Relaxed structures from a DFT study of interstitial Pt in AlP (F-43m)

They can include metastable forms and reference structures, such as a clean host or a free molecule. Learned potentials proposed many of the starting structures, and made any amorphous part.

A periodic cell (Al27P27Pt, charge +1, net moment 1 μB), relaxed in DD-RSH-CAM with forces of up to 0.14 eV/Å left:
55
Lattice="-8.2175 0 8.2175 0 8.2175 8.2175 -8.2175 8.2175 0" pbc="T T T"
Al -2.659 2.671 0.024
Al -5.504 5.497 0.055
Al -2.656 0.016 2.657
Al -5.464 2.74 2.746
Al -8.194 5.467 2.74
Al -2.742 5.469 2.747
Al -5.475 8.189 2.739
P -4.111 4.115 4.113
P -6.846 6.842 4.112
P -9.571 9.585 4.108
Al -10.814 5.569 5.406
Al -5.493 0.055 5.494
Al -8.199 2.738 5.481
Al -2.74 2.739 5.466
Al -5.476 5.476 5.481
Al -0.044 5.489 5.501
Al -8.213 8.201 5.474
Al -2.74 8.19 5.478
Al -5.524 10.785 5.465
P -6.841 4.11 6.845
P -9.599 12.315 6.85
P -4.108 6.842 6.851
P -9.577 6.87 6.89
P -12.316 9.603 6.85
P -6.886 9.553 6.899
Al -5.475 2.739 8.205
Al -8.207 5.459 8.215
Al -2.741 5.465 8.203
Al -10.972 8.235 8.236
Al -5.469 8.194 8.224
Al -8.237 10.966 8.236
P -9.586 4.113 9.586
P -12.316 6.847 9.594
P -6.886 6.87 9.585
P -15.036 9.565 9.568
P -9.605 9.605 9.605
P -4.107 9.582 9.581
P -12.325 12.323 9.57
P -6.849 12.311 9.599
P -9.557 15.031 9.56
Al -5.456 5.523 10.848
Al -8.223 2.688 10.881
Al -8.236 8.233 10.972
Al -10.979 10.97 10.98
P -9.591 6.847 12.322
P -12.319 9.542 12.317
P -6.851 9.601 12.317
P -15.188 12.283 12.332
P -9.555 12.319 12.319
P -12.314 15.205 12.288
Pt -13.189 13.191 13.275
P -9.567 9.565 15.038
P -15.063 15.072 15.063
P -12.342 12.264 15.221
Al -16.423 16.428 16.424

A periodic cell (Al27P27Pt), relaxed in DD-RSH-CAM with forces of up to 0.13 eV/Å left:
55
Lattice="-8.2175 0 8.2175 0 8.2175 8.2175 -8.2175 8.2175 0" pbc="T T T"
Al -2.663 2.641 0.046
Al -5.444 5.462 0.019
Al -5.463 2.732 2.732
Al -8.202 5.461 2.741
Al -10.903 8.206 2.7
Al -5.464 8.201 2.746
Al -8.241 10.865 2.685
P -4.098 4.103 4.102
P -6.839 6.838 4.11
P -9.582 9.561 4.109
Al -5.469 0.04 5.461
Al -8.215 2.743 5.473
Al -10.921 5.48 5.5
Al -5.47 5.464 5.476
Al -8.204 8.205 5.481
Al -2.744 8.207 5.471
Al -10.946 10.949 5.468
Al -5.471 10.912 5.488
P -6.847 4.11 6.847
P -4.107 6.841 6.844
P -12.316 9.6 6.85
P -9.582 12.324 6.838
P -9.575 6.864 6.86
P -6.851 9.586 6.852
Al -5.472 2.742 8.214
Al -8.22 5.469 8.219
Al -10.952 8.225 8.221
Al -5.474 8.212 8.209
Al -8.214 10.961 8.215
Al -10.955 13.681 8.208
P -9.574 4.086 9.59
P -12.309 6.855 9.593
P -6.865 6.871 9.568
P -15.041 9.554 9.565
P -9.593 9.608 9.586
P -4.098 9.558 9.595
P -12.33 12.334 9.587
P -6.837 12.32 9.583
P -9.561 15.038 9.567
Al -10.946 5.463 10.949
Al -5.502 5.49 10.915
Al -8.225 8.228 10.949
Al -10.965 10.968 10.963
P -15.2 12.31 12.21
P -9.597 6.861 12.311
P -12.324 9.583 12.324
P -6.856 9.604 12.312
P -9.588 12.333 12.327
P -12.306 15.158 12.279
Pt -13.464 13.349 13.499
Al -8.239 5.472 13.664
P -9.556 9.552 15.049
P -15.047 15.065 15.047
P -12.205 12.28 15.218
Al -16.413 16.406 16.422

A periodic cell (Al27P27Pt, charge +4), relaxed in DD-RSH-CAM with forces of up to 0.17 eV/Å left:
55
Lattice="-8.2175 0 8.2175 0 8.2175 8.2175 -8.2175 8.2175 0" pbc="T T T"
Al -2.685 2.686 0.018
Al -5.513 5.518 0.019
Al -8.206 8.196 0.014
Al -8.2 5.518 2.706
Al -10.906 8.207 2.711
Al -5.513 8.212 2.707
Al -8.214 10.903 2.708
Al -5.451 2.731 2.768
Al -2.745 5.447 2.771
P -4.098 4.09 4.122
P -6.821 6.827 4.123
P -9.583 9.579 4.128
Al -8.205 8.197 5.444
Al -8.202 2.684 5.535
Al -5.449 5.447 5.476
Al -13.726 8.208 5.532
Al -2.686 8.214 5.534
Al -10.961 10.949 5.476
Al -8.215 13.731 5.533
Al -10.805 5.604 5.633
Al -5.614 10.804 5.636
P -6.824 4.095 6.845
P -4.096 6.829 6.844
P -9.489 6.905 6.95
P -6.914 9.483 6.94
P -12.309 9.58 6.854
P -9.584 12.302 6.855
Al -8.205 5.391 8.232
Al -10.995 8.198 8.233
Al -5.413 8.198 8.23
Al -13.729 10.904 8.223
Al -8.206 10.972 8.231
Al -10.906 13.732 8.223
P -6.922 6.908 9.515
P -9.496 9.483 9.523
P -9.592 4.096 9.614
P -12.316 6.827 9.616
P -15.072 9.565 9.582
P -4.102 9.581 9.608
P -6.829 12.303 9.607
P -9.57 15.067 9.588
P -12.303 12.29 9.673
Al -5.607 5.6 10.829
Al -10.801 10.804 10.824
Al -8.207 8.198 11.023
P -9.593 6.829 12.34
P -6.83 9.581 12.335
P -12.314 9.669 12.341
Pt -12.313 12.318 12.341
P -9.65 12.294 12.331
P -12.312 14.967 12.344
P -14.982 12.292 12.351
P -12.325 12.292 15.004
P -9.559 9.562 15.097
P -15.067 15.067 15.085

A periodic cell (Al27P27Pt, charge -2), relaxed in DD-RSH-CAM:
55
Lattice="-8.2175 0 8.2175 0 8.2175 8.2175 -8.2175 8.2175 0" pbc="T T T"
Al -5.45 5.457 0.015
Al -8.16 5.476 2.722
Al -5.466 8.165 2.732
Al -8.209 10.927 2.721
P -4.107 4.109 4.112
P -6.853 6.857 4.122
P -9.58 9.579 4.092
Al -5.451 0.002 5.451
Al -8.187 2.732 5.468
Al -10.817 5.495 5.497
Al -5.478 5.479 5.485
Al -0.013 5.458 5.452
Al -8.231 8.219 5.49
Al -2.732 8.17 5.469
Al -5.511 10.78 5.52
Al -10.954 10.938 5.476
P -12.327 9.577 6.847
P -9.578 12.319 6.835
P -6.857 4.114 6.859
P -9.586 6.907 6.91
P -4.119 6.861 6.858
P -6.928 9.569 6.931
Al -5.466 2.729 8.188
Al -8.225 5.479 8.23
Al -2.72 5.478 8.168
Al -5.486 8.218 8.237
Al -2.716 10.925 8.213
Al -10.929 8.305 8.297
Al -8.301 10.934 8.303
P -12.335 12.365 9.449
P -9.578 4.087 9.582
P -12.305 6.848 9.574
P -6.907 6.905 9.594
P -15.043 9.564 9.572
P -4.088 9.578 9.582
P -6.831 12.315 9.581
P -9.559 15.053 9.564
P -9.732 9.746 9.734
Al -5.49 5.492 10.82
Al -8.296 8.305 10.933
Al -10.937 16.423 10.94
Al -10.948 5.471 10.952
Al -5.469 10.938 10.958
Al -11.315 11.316 11.317
P -9.575 6.851 12.31
P -6.847 9.58 12.328
P -15.177 12.311 12.302
P -9.45 12.37 12.336
P -12.305 15.168 12.302
P -12.359 9.455 12.356
Pt -12.821 12.765 12.832
P -9.568 9.566 15.044
P -15.036 15.032 15.038
P -12.299 12.307 15.182
Al -16.402 16.399 16.405

A periodic cell (Al27P27Pt, charge -1, net moment 1 μB), relaxed in DD-RSH-CAM with forces of up to 0.12 eV/Å left:
55
Lattice="-8.2175 0 8.2175 0 8.2175 8.2175 -8.2175 8.2175 0" pbc="T T T"
Al -5.449 5.453 0.007
Al -5.469 2.726 2.744
Al -8.174 5.473 2.736
Al -2.733 5.469 2.737
Al -5.47 8.176 2.737
Al -8.21 10.909 2.705
P -4.106 4.109 4.112
P -6.851 6.856 4.126
P -9.587 9.582 4.093
Al -8.191 2.732 5.475
Al -10.809 5.526 5.539
Al -5.479 5.474 5.484
Al -0.004 5.456 5.453
Al -8.23 8.226 5.482
Al -2.734 8.18 5.476
Al -5.529 10.794 5.537
Al -10.956 10.943 5.475
P -12.332 9.584 6.844
P -9.586 12.325 6.835
P -6.858 4.118 6.86
P -9.571 6.929 6.928
P -4.123 6.859 6.854
P -6.929 9.569 6.931
Al -5.473 2.732 8.194
Al -8.23 5.475 8.234
Al -2.733 5.476 8.18
Al -5.478 8.227 8.234
Al -2.7 10.908 8.218
Al -10.96 8.295 8.293
Al -8.288 10.964 8.29
P -12.355 12.37 9.498
P -9.584 4.086 9.589
P -12.316 6.843 9.583
P -6.928 6.931 9.574
P -15.042 9.555 9.563
P -4.089 9.581 9.592
P -6.832 12.321 9.588
P -9.559 15.039 9.564
P -9.707 9.724 9.707
Al -5.536 5.529 10.812
Al -10.922 16.416 10.926
Al -8.293 8.296 10.963
Al -11.176 11.172 11.178
P -9.583 6.845 12.321
P -6.843 9.585 12.332
P -15.163 12.31 12.274
P -12.302 15.152 12.291
P -12.363 9.496 12.364
P -9.498 12.37 12.357
Pt -12.842 12.815 12.851
Al -13.673 16.43 13.673
P -9.559 9.558 15.047
P -15.032 15.027 15.036
P -12.274 12.302 15.168
Al -16.401 16.388 16.405

A periodic cell (Al27P27Pt, charge +2, net moment 2 μB), relaxed in DD-RSH-CAM with forces of up to 0.16 eV/Å left:
55
Lattice="-8.2175 0 8.2175 0 8.2175 8.2175 -8.2175 8.2175 0" pbc="T T T"
Al -0.086 0.072 0.029
Al -2.734 2.729 0.009
Al -5.424 5.434 0.104
Al -2.716 0.071 2.658
Al -0.085 2.698 2.657
Al -5.469 2.748 2.755
Al -8.198 5.472 2.764
Al -2.752 5.461 2.761
Al -5.473 8.193 2.763
P -4.109 4.103 4.128
P -6.843 6.844 4.119
P -9.582 9.57 4.126
Al -5.473 0.15 5.489
Al -8.206 2.748 5.492
Al -2.74 2.736 5.471
Al -10.857 5.433 5.539
Al -5.478 5.473 5.482
Al -0.148 5.476 5.48
Al -8.199 8.194 5.489
Al -2.754 8.196 5.486
Al -5.428 10.865 5.533
P -4.111 6.836 6.849
P -6.833 4.103 6.851
P -9.559 6.852 6.88
P -12.283 9.594 6.897
P -6.851 9.564 6.867
P -9.586 12.289 6.886
Al -5.491 2.736 8.223
Al -8.198 5.46 8.21
Al -2.75 5.481 8.212
Al -5.474 8.196 8.206
Al -8.187 10.933 8.245
Al -10.925 8.197 8.253
P -9.606 4.133 9.573
P -12.3 6.854 9.619
P -6.866 6.861 9.572
P -15.053 9.569 9.596
P -9.573 9.589 9.605
P -4.139 9.6 9.569
P -12.291 12.288 9.592
P -6.849 12.314 9.616
P -9.587 15.037 9.593
Al -5.481 5.475 10.812
Al -8.21 8.213 10.968
Al -10.933 10.932 10.992
P -9.606 6.861 12.312
P -12.312 9.564 12.328
P -6.859 9.608 12.319
P -15.056 12.168 12.338
P -9.563 12.313 12.33
P -12.182 15.059 12.361
Pt -14.107 14.088 13.291
P -9.61 9.6 15.039
P -12.319 12.327 15.077
P -15.036 15.061 15.216

A periodic cell (Al27P27Pt), relaxed in HSE06 with forces of up to 0.19 eV/Å left:
55
Lattice="-8.2175 0 8.2175 0 8.2175 8.2175 -8.2175 8.2175 0" pbc="T T T"
Al -2.646 2.656 0.047
Al -8.2 5.462 2.746
Al -2.737 5.463 2.733
Al -10.868 8.223 2.689
Al -5.463 8.201 2.742
Al -8.22 10.894 2.698
P -4.103 4.098 4.102
P -6.836 6.841 4.111
P -9.567 9.575 4.111
Al -5.475 0.029 5.447
Al -8.211 2.743 5.471
Al -10.907 5.474 5.481
Al -5.465 5.468 5.476
Al -0.036 5.471 5.462
Al -8.205 8.203 5.482
Al -2.745 8.211 5.473
Al -10.952 10.944 5.468
Al -5.477 10.928 5.502
P -6.841 4.109 6.844
P -4.108 6.849 6.848
P -12.323 9.586 6.84
P -9.596 12.317 6.846
P -9.583 6.854 6.852
P -6.859 9.581 6.859
Al -8.217 5.471 8.211
Al -2.741 5.47 8.211
Al -10.963 8.213 8.215
Al -5.472 8.217 8.22
Al -13.683 10.956 8.209
Al -8.227 10.951 8.221
Al -5.465 13.66 8.235
P -9.566 4.097 9.596
P -12.321 6.839 9.583
P -6.871 6.864 9.569
P -15.038 9.564 9.569
P -9.607 9.593 9.586
P -4.081 9.564 9.594
P -12.33 12.334 9.585
P -6.851 12.309 9.592
P -9.547 15.037 9.561
Al -5.489 5.5 10.915
Al -8.229 8.225 10.948
Al -5.463 10.941 10.947
Al -10.973 10.961 10.963
P -12.314 15.205 12.224
P -9.6 6.856 12.312
P -12.334 9.585 12.331
P -6.862 9.601 12.31
P -15.157 12.311 12.265
P -9.583 12.323 12.319
Pt -13.359 13.465 13.501
P -9.551 9.554 15.048
P -15.054 15.059 15.045
P -12.257 12.229 15.214
Al -16.405 16.413 16.423

A periodic cell (Al27P27Pt), relaxed in DD-RSH-CAM with forces of up to 0.24 eV/Å left:
55
Lattice="-8.2175 0 8.2175 0 8.2175 8.2175 -8.2175 8.2175 0" pbc="T T T"
Al -2.656 2.646 0.045
Al -5.453 5.452 0.02
Al -8.196 5.457 2.739
Al -2.738 5.462 2.735
Al -10.879 8.212 2.688
Al -5.468 8.206 2.748
Al -8.235 10.885 2.691
P -4.105 4.1 4.104
P -6.84 6.842 4.11
P -9.573 9.571 4.109
Al -5.473 0.031 5.455
Al -10.901 5.481 5.488
Al -5.473 5.466 5.477
Al -0.03 5.47 5.456
Al -8.203 8.209 5.482
Al -2.747 8.209 5.474
Al -10.951 10.945 5.469
Al -5.476 10.925 5.498
P -6.847 4.109 6.846
P -4.107 6.845 6.847
P -12.324 9.597 6.845
P -9.587 12.32 6.843
P -9.576 6.867 6.858
P -6.853 9.588 6.861
Al -8.222 5.47 8.214
Al -10.966 8.217 8.217
Al -5.474 8.213 8.217
Al -13.688 10.96 8.215
Al -8.227 10.95 8.223
Al -10.957 13.682 8.209
P -9.575 4.094 9.592
P -12.319 6.85 9.595
P -6.87 6.866 9.569
P -15.042 9.564 9.568
P -9.605 9.595 9.589
P -4.089 9.56 9.596
P -12.326 12.337 9.587
P -6.839 12.312 9.581
P -9.546 15.034 9.56
Al -5.497 5.494 10.913
Al -5.466 10.939 10.949
Al -8.231 8.222 10.951
Al -10.971 10.964 10.965
P -12.308 15.199 12.244
P -9.6 6.857 12.313
P -12.327 9.588 12.331
P -6.859 9.6 12.314
P -15.166 12.304 12.251
P -9.582 12.332 12.319
Pt -13.351 13.425 13.471
Al -8.216 10.96 13.687
P -9.551 9.554 15.047
P -15.048 15.062 15.046
P -12.232 12.255 15.213
Al -16.406 16.409 16.42

A periodic cell (Al27P27Pt, charge +1, net moment 1 μB), relaxed in r2SCAN with forces of up to 0.20 eV/Å left:
55
Lattice="-8.2175 0 8.2175 0 8.2175 8.2175 -8.2175 8.2175 0" pbc="T T T"
Al -0.008 2.74 2.733
Al -8.196 5.464 2.749
Al -5.466 8.199 2.752
P -4.115 4.123 4.075
P -6.831 6.834 4.114
P -9.569 9.546 4.094
Al -2.659 2.803 5.343
Al -5.461 5.463 5.49
Al -8.194 8.194 5.483
P -6.881 4.125 6.834
P -9.578 6.831 6.826
P -4.113 6.864 6.839
P -12.322 9.399 6.813
P -6.834 9.583 6.829
P -9.466 12.357 6.836
Pt -11.444 11.291 7.76
Al -8.24 5.471 8.212
Al -2.734 5.56 8.216
Al -10.921 8.139 8.244
Al -5.477 8.226 8.21
Al -0.013 8.214 8.208
Al -8.157 10.941 8.226
Al -2.75 10.955 8.211
Al -5.624 2.823 8.309
P -9.594 4.1 9.579
P -12.34 6.835 9.586
P -6.881 6.874 9.558
P -15.079 9.552 9.604
P -9.597 9.606 9.575
P -4.105 9.581 9.581
P -6.827 12.334 9.586
P -9.567 15.059 9.603
P -12.336 12.371 9.723
Al -10.961 5.474 10.934
Al -8.23 8.232 10.944
Al -2.749 8.204 10.946
Al -5.468 10.952 10.938
Al -5.549 5.56 10.968
Al -10.944 10.944 11.014
P -9.618 6.878 12.294
P -12.343 9.587 12.333
P -6.874 9.616 12.298
P -15.088 12.334 12.313
P -9.577 12.339 12.336
P -12.338 15.071 12.322
Al -8.217 5.563 13.637
Al -5.558 8.2 13.62
Al -10.966 8.233 13.696
Al -13.703 10.97 13.686
Al -8.236 10.954 13.702
Al -10.971 13.689 13.692
P -9.595 9.588 15.067
P -12.334 12.327 15.054
P -15.074 15.077 15.061
Al -13.695 13.693 16.417

A periodic cell (Al27P27Pt, charge +1, net moment 1 μB), relaxed in r2SCAN with forces of up to 0.19 eV/Å left:
55
Lattice="-8.2175 0 8.2175 0 8.2175 8.2175 -8.2175 8.2175 0" pbc="T T T"
Al -2.655 2.663 0.022
Al -5.493 5.513 0.071
Al -5.457 2.74 2.738
Al -8.192 5.467 2.736
Al -2.735 5.469 2.749
Al -5.477 8.195 2.741
P -4.101 4.109 4.109
P -6.847 6.844 4.113
P -9.578 9.574 4.1
Al -10.817 5.572 5.399
Al -5.553 10.79 5.417
Al -5.486 0.06 5.494
Al -8.196 2.743 5.48
Al -2.73 2.738 5.464
Al -5.478 5.468 5.477
Al -0.051 5.493 5.499
Al -8.215 8.207 5.473
Al -2.744 8.194 5.483
P -4.114 6.838 6.848
P -6.843 4.113 6.853
P -9.58 6.871 6.887
P -12.308 9.609 6.851
P -6.872 9.562 6.886
P -9.595 12.314 6.854
Al -5.476 2.736 8.207
Al -8.209 5.467 8.222
Al -2.744 5.464 8.202
Al -10.962 8.246 8.24
Al -5.472 8.196 8.221
Al -8.229 10.966 8.233
P -9.588 4.108 9.582
P -12.304 6.863 9.607
P -6.875 6.867 9.592
P -15.045 9.565 9.568
P -9.593 9.611 9.607
P -4.105 9.578 9.574
P -12.324 12.321 9.57
P -6.842 12.314 9.595
P -9.557 15.031 9.557
Al -8.232 2.685 10.879
Al -5.462 5.5 10.867
Al -2.669 8.22 10.87
Al -8.228 8.24 10.972
Al -10.975 10.971 10.975
P -9.592 6.86 12.321
P -12.317 9.545 12.314
P -6.842 9.611 12.317
P -15.202 12.298 12.314
P -9.555 12.32 12.315
P -12.317 15.192 12.293
Pt -13.209 13.182 13.329
P -9.56 9.564 15.039
P -15.052 15.066 15.058
P -12.31 12.303 15.252
Al -16.419 16.422 16.419
